HfFe6Ge6-type LuMn6Sn6: theory against experiment

Lattice constant c: calculated: GGA-PBEsol 8.818 Å; GGA-PBE 8.96 Å | lab: 8.994 Å; 8.989 Å (powder X-ray diffraction)
Lattice constant a: calculated: GGA-PBE 5.433 Å; GGA-PBEsol 5.353 Å | lab: 5.507 Å